First-principles data

crystal, space group, system, theory, remark, result, experiment
Si6GeC5, Pm, -, PW91, doubtful: it includes the strain energy of another functional's geometry, formation energy 0.34 eV/atom, -
K, Im-3m, "(111) surface, 12.1 Å film", r2SCAN, -, density of states within about 0.2 eV of the Fermi level 0.724 states/eV per atom, -
IrO2, Pa-3, "(110) surface, 8.6 Å film", MACE-MPA-0 (machine-learned potential), -, surface energy 1.83 J/m2, -
Cs3SnPb2Br9, P-3m1, -, HSE06, -, computed band gap 1.56 eV, -
iron (Fe), Im-3m, "(111) slab, 12.7 Å thick film", PBE, doubtful: it includes the strain energy of another functional's geometry, surface energy 2.96 J/m2, "Fe (δ, Im-3m): mean surface energy = 1.91 J/m² (at melting point, in argon, zero creep)"
AuPb₄Rh(100) surface, I422, 7.0 Å thick film, PET-OMat-S (machine-learned potential), -, surface energy 0.33 J/m2, -
GaAl5PAs5, Pm, "neutral Ga-on-Al antisite (site 1 of 5), 24-atom cell", HSE06@PBE, -, computed widest gap near the Fermi level 2.005 eV; computed gap between filled and empty levels 2.005 eV, -
rock-salt SnTe, Fm-3m, -, PET-MAD-S 1.6 (machine-learned potential), -, volume 32.6 Å³/atom, volume = 31.55 Å³/atom (diffraction)
ordered Si₀.₅Ge₀.₅(100) surface, Pmma, "film thickness: 9.9 Å, termination: H", PBE, -, distance between the film's outermost nuclei other than H 7.936 Å; shortest distance between two atoms other than H 2.361 Å, -
ordered In₀.₅Al₁.₅O₃, R3, "Sn at the In position (Sn_{In}), 1/4 substitution", PBE+D3(BJ), -, computed widest gap near the Fermi level 2.811 eV; computed gap between filled and empty levels 0.000 eV, -
In4GaTe5, R-3m, -, SevenNet-0 (machine-learned potential), -, formation energy -0.29 eV/atom, -
niobium (Nb), -, "(110) slab, 11.7 Å thick film", WC, doubtful: it includes the strain energy of another functional's geometry, surface energy 2.36 J/m2, "Nb (Im-3m): mean surface energy = 2.1 J/m² (high temperature, near melting point)"
cementite-type PPd₃(010) surface, -, 11.1 Å thick film, PBE, -, density of states within about 0.2 eV of the Fermi level 0.346 states/eV per atom, -
potassium aluminum molybdate (KAlMo₂O₈), P-3m1, -, PET-MAD-S 1.6 (machine-learned potential), -, volume 15.7 Å³/atom, -
AlAsPTl, P3m1, "neutral Tl self-interstitial (Tlᵢ), pure-element reservoirs, 36-atom supercell", PBE, doubtful: it includes the strain energy of another functional's geometry, formation energy 2.60 eV, -
HgMgSe₃Zn, P1, -, PBEsol, -, computed band gap 0.71 eV, -
cadmium telluride (CdTe), -, "(110) slab, 6.9 Å thick film", HSE06@PBE, -, ionization energy 5.64 eV, ionisation energy = 5.8 eV ((110) face)
KLaO₂, R-3m, "Ba at the La position (Ba_{La}), 1/7 substitution", BLYP, -, net spin moment of the cell 1 μB; largest spin moment on one atom 0.127 μB, -
ThSb2, P4/nmm, -, r2SCAN, -, formation energy -0.93 eV/atom, -
titanium monoselenide (TiSe), Pnma, "(001) slab, 12.3 Å thick film", PBEsol, -, density of states within about 0.2 eV of the Fermi level 1.113 states/eV per atom, -
S₄TaW, Pmma, -, PBE+D3(BJ), -, lattice constant a 11.99 Å; lattice constant b 3.233 Å; lattice constant c 5.609 Å; density 7.529 g/cm³; mean distance to the nearest neighbour 2.423 Å; mean spacing of the layers 5.997 Å, -
NbO₈TaTi₂, Pm, -, SevenNet-l3i5 (machine-learned potential), -, bulk modulus 179 GPa, -
CsPbI2Br perovskite, P4/mmm, -, PBE, doubtful: the cell and its end members may not have kept one structure, energy of mixing from CsPbBr3 and CsPbI3 in the Pm-3m structure 2.480 meV/atom, -
Ag12AlSiSb2, Fmm2, -, PBE, -, density of states within about 0.4 eV of the Fermi level 0.259 states/eV per atom, -
ordered In₀.₅Al₀.₅P(11-20) surface, P3m1, 8.0 Å thick film, rSCAN, -, computed band gap 2.04 eV, "In0.5Al0.5P (alloy, F-43m): smallest direct gap = 2.69 eV (film, 5 K)"
SbSc₃Te₆, -, two-dimensional structure, r²SCAN+rVV10, doubtful: it includes the strain energy of another functional's geometry, energy of mixing from Sc2Te3 and Sb2Te3 as such sheets -6.713 meV/atom, -
cubic cesium hexabromostannate(111) surface, -, 6.2 Å thick film, PBEsol, -, electron affinity 4.52 eV, -
MoSi₄Ti, P2/c, "neutral Mo vacancy (V_{Mo}), 24-atom supercell", LAK, -, density of states within about 0.4 eV of the Fermi level 0.323 states/eV per atom, -
alumotantite (aluminum tantalate), -, "(010) slab, 17.1 Å thick film", PBE0@PBE, -, electron affinity 2.77 eV, -
PtSiZr, Pnma, -, PBE, -, volume 16.5 Å³/atom, "volume = 16.17 Å³/atom (295 K, diffraction)"
ordered In₀.₇₅Ga₀.₂₅As, Cm, -, vdW-DF-cx, -, computed band gap 0.00 eV, "In0.75Ga0.25As (alloy, F-43m): band gap = 0.57 eV (12 K, band-to-band photoluminescence peak)"
titanium disulfide (TiS₂), P-3m1, -, PBE, -, density of states within about 0.4 eV of the Fermi level 0.216 states/eV per atom, -